First-principles data

S substituting for As (next to 2 Ge and 1 Si) in a sheet of Ge3Si3P4As2 (25% S) was studied in DFT (PBE) (remark: doubtful), where its workfunction equals 3.82 eV. Within PET-OMat-S+D3(BJ) (machine-learned potential), CuZnCdScS4 (I-4) is found to have a formation enthalpy of -0.98 eV atom⁻¹. A (110) film of SnSeS (about 8 Å thick ({100} on the underlying cubic axes), with Te for the outermost S) was studied in HSE06@PBE, where its computed E_g^dir equals 0.970 eV. Neutral V_{As} in Al2PAs (Cm) (36-atom supercell under -3.6% (11-20) biaxial strain ({110} of the parent cubic lattice)) was studied in DFT (PBEsol) (remark: doubtful), where its net spin magnetization integrated over the cell equals 0.060 μB and its maximum site-projected spin moment equals 0.004 μB. Se_{S} in NiS (nickel sulphide) (P-3m1) (site fraction 1/18) was studied in DFT (PBE), where its substitution energy E_sub equals 0.15 eV. A (11-20)-oriented surface of BaSi2 (barium silicide) (P6/mmm) (8.2 Å thick layer) was studied in DFT (PBEsol), where its surface energy σ equals 0.53 J/m2. The (11-20) surface of CoFe (R-3m) (5.1 Å film) was studied in DFT (PBE), where its workfunction equals 4.17 eV. Within HSE06@PBE, GeSiO4 (P-421m) is found to have a computed band gap of 4.96 eV. Within HSE06@PBE, a 2D form of Sb4S3Se3 (Pmc21) (number of layers: 2) is found to have a computed E_g^dir of 1.514 eV. Experiment gives Sb4S3Se3 (alloy, Pnma) a band gap of 1.33 eV (nanostructure, optical absorption). Within DFT (PBE), AlBAs2 (R3m) is found to have a computed E_g^dir of 0.448 eV. Within revPBE, a (111)-oriented surface of L12 PdFe3 (Pm-3m) (6.5 Å thick layer) (remark: doubtful: it includes the strain energy of another functional's geometry) is found to have a surface energy σ of 1.69 J/m2. The (110) surface of Li3Ag (Fm-3m) (11.3 Å film) was studied in r2SCAN meta-GGA (remark: doubtful), where its density of states within about 0.2 eV of the Fermi energy equals 0.399 states/eV per atom. Within DFT (PBEsol), a neutral C-on-Ge antisite in GeC (P-6m2) (36-atom cell) is found to have a mean outward displacement of first-shell atoms from the defect site of -0.291 angstrom and a maximum host-atom displacement of 0.291 angstrom. Within DFT (PBEsol), CuBa2O3 (Immm) is found to have an average volume per atom of 16.9 Å³ per atom. Within PW91, a (001)-oriented surface of anatase hafnium(IV) oxide (13.2 Å thick layer) is found to have an ionisation energy of 5.94 eV. NbTiGe2 (Cmmm) was studied in PET-OMAD-S (machine-learned potential), where its average volume per atom equals 16.1 Å³ per atom. Within r2SCAN+D3(BJ)-ATM, a (010)-oriented surface of Cu3In2ScO6 (C2/m) (4.9 Å thick layer) is found to have an electron affinity of 3.64 eV. Within PET-OMat-S (machine-learned potential), neutral Li_{i} in antifluorite dimagnesium germanide (24-atom host supercell, Mg-rich regime) is found to have an E_f of 0.20 eV. Within DFT-LDA, neutral Cl_{I} (site 2 of 3) in Ag4ClI3 (P3m1) (32-atom cell, chemical potentials of the pure elements) (remark: doubtful: it includes the strain energy of another functional's geometry) is found to have an E_f of -0.10 eV. Within DFT (PBE), Nb2Ti2CN3 (I4/mmm) (remark: doubtful: it includes the strain energy of another functional's geometry) is found to have a formation enthalpy of -1.23 eV atom⁻¹. Within optB88-vdW, Bi_{Si} (site 4 of 4) in PdTi3Si4 (Pm) (25% Bi-doped) is found to have a density of states within about 0.4 eV of the Fermi energy of 0.610 states/eV per atom. Sb_{S} (site 1 of 2) in 3R-tungsten(IV) sulfide (12.5% Sb-doped) was studied in PBE+D3(BJ) (remark: doubtful), where its c equals 18.21 angstrom. A sheet of WMo2S6 (Cm) (2 layers) was studied in SevenNet-l3i5+D3(BJ) (machine-learned potential), where its cleavage energy E_cl equals 0.56 J/m2. Nb4TaCN4 (P-6m2) was studied in DFT (PBE), where its density of states within about 0.4 eV of the Fermi energy equals 0.292 states/eV per atom.